Calculated properties

AuCu₄Pd (space group F-43m)
functional: PET-OMat-S (machine-learned potential)
GH: 44.45 GPa
E_Hill: 120.7 GPa
elastic stiffness constant C11: 183.2 GPa
elastic stiffness constant C12: 120.0 GPa
elastic stiffness constant C44: 55.91 GPa
Poisson's ratio (Voigt–Reuss–Hill average): 0.357

Sc₂Au₃Ag (space group P4mm)
functional: PET-OMat-S (machine-learned potential)
volume: 18.8 A^3/atom

Ba₂Ag₅BiSe₃S₃ (space group Cm)
functional: rev-vdW-DF2
harmonic average of the effective mass of holes over crystal directions: 0.930 m₀

Nb2Mo3 (space group R-3m), at 6 GPa
functional: PET-OMAD-S (machine-learned potential)
volume: 15.7 A^3/atom

YLuZrP₃ (space group Cmcm)
functional: r²SCAN
density: 6.023 g/cm^3
average distance from each atom to its closest neighbor: 2.695 Å
unit cell dimension a: 5.486 Å
b-axis lattice constant: 16.42 Å
c-axis lattice parameter: 5.484 Å
Y–neighbour distance averaged over the 6 closest atoms: 2.761 Å

trigonal silver fulminate (AgNCO)
functional: r2SCAN+D3(BJ)-ATM
lowest zone-centre optic mode frequency (negative when imaginary): 22.39 1/cm
⟨ε∞⟩: 3.587
long-wavelength refractive index n∞ averaged over polarisation directions: 1.894
signed birefringence (nε − nω): 0.369

ordered Si₀.₂₅Ge₀.₇₅C (space group P-43m)
functional: r²SCAN
volume: 11.5 A^3/atom

ordered PbSe₀.₅Te₀.₅ (space group R-3m), (0001) biaxial strain, ε = +3%
functional: optB88-vdW
E_strain: 10.97 meV/atom
mean in-plane stress σ∥ (positive = tensile): 1.679 GPa

zinc (Zn) (space group Fm-3m)
functional: PBEsol
volume: 14.2 A^3/atom
expt.: Zn (P63/mmc): volume 15.21 Å³/atom (diffraction)

CsScS₂ (space group P6₃/mmc)
functional: PBEsol
volume: 24.8 A^3/atom

KSbTe₂ (space group R-3m)
functional: rSCAN
computed Eg^dir: 1.404 eV

Ba₃RhO₆ (space group C2/m)
functional: HSE12s
remark: not the ground state
computed band gap: 1.09 eV

TaNi₂In (space group Fm-3m)
functional: PBEsol
lowest zone-centre optic mode frequency (negative when imaginary): 138.7 1/cm
electron-phonon coupling strength λ: 0.571
electron mean free path (EMFP) at 300 K: 3.266 nm

B2 VRu (space group Pm-3m)
functional: r²SCAN
unit cell dimension a: 2.990 Å
density: 9.441 g/cm^3
average distance from each atom to its closest neighbor: 2.590 Å
expt.: a = 3.003 Å (polycrystal, X-ray diffraction)

Hf₂Sn (space group I4/mcm)
functional: r²SCAN
formation energy per atom: -0.34 eV/atom

ordered Cd₀.₅Zn₀.₅Se (space group P-4m2), (001) biaxial strain, ε = +1%
functional: TASK
computed band gap: 2.23 eV
expt.: unstrained Cd0.5Zn0.5Se (alloy, F-43m): band gap 2.1 eV (experimental value quoted from Adachi's 2009 compilation)

CdZn2Te3 (space group Cc), -1.5% biaxial strain in the (001) plane
functional: PBEsol
volume: 29.2 A^3/atom

Mg₂WAu₃ (space group P4/mmm)
functional: HSE06
density of electronic states g(E) within roughly 0.2 eV on either side of the Fermi level: 0.343 states/eV per atom

VCr (space group Pm-3m)
functional: r²SCAN
computed band gap: 0.00 eV

MgAs2O6 (space group C2/m)
functional: r²SCAN
formation energy per atom: -1.60 eV/atom

Au₃InSnBi (space group R3)
functional: HSE06
remark: without LO-TO splitting
maximum zone-center phonon frequency (no LO-TO splitting): 150 1/cm

Fe3InSn2 (space group P6/mmm)
functional: MACE-MPA-0 (machine-learned potential)
remark: not the ground state
volume: 18.1 A^3/atom

NaSnAs (space group P63mc)
functional: r2SCAN+rVV10
formation energy per atom: -0.42 eV/atom

Ta₂ZrSi₆ (space group C222)
functional: HSE06
computed band gap: 0.00 eV

SrCuCrAs₂ (space group F222)
functional: HSE06
density of electronic states g(E) within roughly 0.4 eV on either side of the Fermi level: 0.286 states/eV per atom
spin polarization near the Fermi level: 78.37 %
largest on-site spin moment: 3.464 Bohr magnetons

CoMoN₂ (space group P6₃mc)
functional: r²SCAN
remark: doubtful
formation energy per atom: -0.27 eV/atom

Ge₃C (space group R-3m), biaxially strained by +2.4% in the (0001) plane, cell otherwise fixed
functional: MACE-MPA-0 (machine-learned potential)
E_strain: 8.948 meV/atom
mean in-plane stress σ∥ (positive = tensile): 3.374 GPa

MnCoZn₄ (space group P4/mmm)
functional: r²SCAN
magnetic moment per atom: 0.87 μB per atom

Hf₂ZnCu (space group P4/mmm)
functional: rMS-RPBEl
density of electronic states g(E) within roughly 0.2 eV on either side of the Fermi level: 1.065 states/eV per atom
⟨vF⟩: 2.274 10⁵ m/s

AuAs3O8 (space group C2/m)
functional: HSE12s
volume: 14.9 A^3/atom

PbSn (space group R-3m)
functional: PBEsol
lowest zone-centre optic mode frequency (negative when imaginary): 18.86 1/cm

YLaAl₂O₆ (space group R-3)
functional: SevenNet-l3i5 (machine-learned potential)
formation energy per atom: -3.13 eV/atom